Formula & Symmetry & System & experiment & Method & V/N [A^3/atom] \\
\hline
Th$_{3}$Si$_{5}$ & P$\bar{6}$2m, No. 189 & - & - & PBE & 21.6 \\
Na$_{8}$Pd$_{9}$Pb$_{3}$ & C2/m, No. 12 & - & - & r2SCAN & 21.9 \\
2H-barium cobaltite & P6$_{3}$/mmc, No. 194 & - & BaCoO3 (P-6m2): volume = 13.11 Å³/atom (diffraction) & PBE & 13.4 \\
Cs3CoI5 & I4/mcm & - & Cs3CoI5 (Pnma): volume = 47.30 Å³/atom (diffraction) & PBE & 50.1 \\
PbOs$_{2}$O$_{6}$ & R32, No. 155 & - & - & r2SCAN & 12.7 \\
Ti$_{2}$N$_{2}$ICl & Pmmn, No. 59 & - & - & r2SCAN & 19.5 \\
V$_{2}$CN & R3m, No. 160 & - & - & r2SCAN & 8.8 \\
BaSr$_{2}$WO$_{6}$ & F$\bar{4}$3m, No. 216 & - & - & r2SCAN & 15.7 \\
Co$_{2}$IO$_{6}$ & R3, No. 146 & - & - & r2SCAN & 11.0 \\
thallium fluoride & Pbcm, No. 57 & - & volume = 21.68 Å³/atom (diffraction) & HSE06 & 25.3 \\
Cs$_{3}$SbS$_{2}$F$_{4}$ & P$\bar{1}$, No. 2 & - & - & r2SCAN+rVV10 & 26.7 \\
YBO3 & P21/c & - & YBO3 (Cmcm): volume = 10.89 Å³/atom (diffraction) & PBE & 10.8 \\
BeHfO$_{3}$ & R$\bar{3}$c, No. 167 & - & - & PBE & 10.7 \\
CsRbAu$_{2}$O$_{2}$ & Fmm2, No. 42 & - & - & r2SCAN & 25.6 \\
lanarkite-type dilead molybdate & - & - & volume = 16.98 Å³/atom (diffraction) & r2SCAN & 17.5 \\
Sr$_{2}$ZrCl$_{8}$ & P$\bar{1}$, No. 2 & - & - & r2SCAN+rVV10 & 28.1 \\
Zn7In11Sn7P25 & P1 & - & - & r2SCAN & 23.9 \\
Sn$_{2}$Ge$_{5}$Te$_{2}$I$_{10}$ & P$\bar{3}$m1, No. 164 & - & - & r2SCAN+rVV10 & 35.1 \\
La$_{2}$GeI$_{2}$ & Pmmn, No. 59 & - & La2GeI2 (P-3m1): volume = 37.29 Å³/atom (diffraction) & r2SCAN+rVV10 & 37.6 \\
LiLu2Os3 & P63/mmc & no spin & - & r2SCAN & 17.0 \\
K$_{2}$CdSn & P6$_{3}$/mmc, No. 194 & - & - & r2SCAN & 35.9 \\
lithium hexafluoroantimonate & R$\bar{3}$, No. 148 & - & - & PBE & 14.7 \\
Ra(N3)2 & C2/m & - & - & r2SCAN & 18.2 \\
Cu$_{2}$ThSe$_{4}$ & Cccm, No. 66 & - & - & r2SCAN+rVV10 & 22.6 \\
IrSn & P2$_{1}$3, No. 198 & - & IrSn (P63/mmc): volume = 19.05 Å³/atom (diffraction) & r2SCAN & 17.4 \\
AgFeCrF$_{7}$ & Cc, No. 9 & - & - & r2SCAN+rVV10 & 12.4 \\
Rb$_{2}$AgAuTe$_{2}$ & P2/m, No. 10 & - & - & r2SCAN & 37.3 \\
delafossite SmCuO$_{2}$ & - & - & volume = 16.51 Å³/atom (diffraction) & r2SCAN+rVV10 & 16.4 \\
BiPd2AuO6 & Cmmm & - & - & r2SCAN+rVV10 & 12.7 \\
ScCoP & Pnma, No. 62 & spin-unpolarized & - & r2SCAN & 13.5 \\
Pd5Cl14 & C2 & - & - & r2SCAN+rVV10 & 23.1 \\
NaCa$_{2}$GdS$_{4}$ & I4/mmm, No. 139 & - & - & r2SCAN & 22.9 \\